Q: What does r2SCAN+D3(BJ) give for rhombohedral YOBr (R3̄m)?
A: The energy of formation is -3.35 eV/atom.

Q: What does r²SCAN give for cubic LuSc₃N₄ (P4̄3m) (remark: doubtful)?
A: The mean electron mass is 0.83 m_e.

Task: estimate the HSE06 result for tetragonal Pb₂ScNbO₆ (P4/mmm).
Answer: calculated smallest direct gap 2.457 eV
In experiments on Pb2ScNbO6 (alloy, Pm-3m), the band gap is 3.2 eV (optical absorption edge).

Task: estimate the LAK result for tetragonal AuSn (I4/mmm) (remark: doubtful: it includes the strain energy of another functional's geometry).
Answer: energy of formation 0.06 eV/atom
Measurements on AuSn (nickel arsenide structure, P63/mmc) find a formation enthalpy of -31 kJ/mol.

Task: estimate the PBEsol result for rhombohedral InAl₄N₅ (R3m).
Answer: calculated band gap 1.34 eV
In the lab, Al0.8In0.2N (alloy, P63mc) shows a band gap of 4.24 eV (film, along c, 300 K, spectroscopic ellipsometry).

Q: What does r²SCAN give for monoclinic Ag₂ZnGeS₃Se (Cm) (remark: without LO-TO splitting)?
A: The top optical phonon is 367 cm-1.

Task: estimate the BEEF-vdW result for SrLaAgIn (F-43m).
Answer: volume 31.4 Å³/atom

Q: What does rVV10 give for Sn2S3 (P-3m1)?
A: The density is 4.578 g/cm³, the mean distance to the nearest neighbour is 2.704 Å, the lattice constant a is 3.938 Å, the lattice constant c is 9.008 Å and the mean distance from the S site to its first shell of neighbours is 2.769 Å.
When Sn2S3 (ottemannite, Pnma) is measured, the density is 4.87 g/cm³ (synthetic).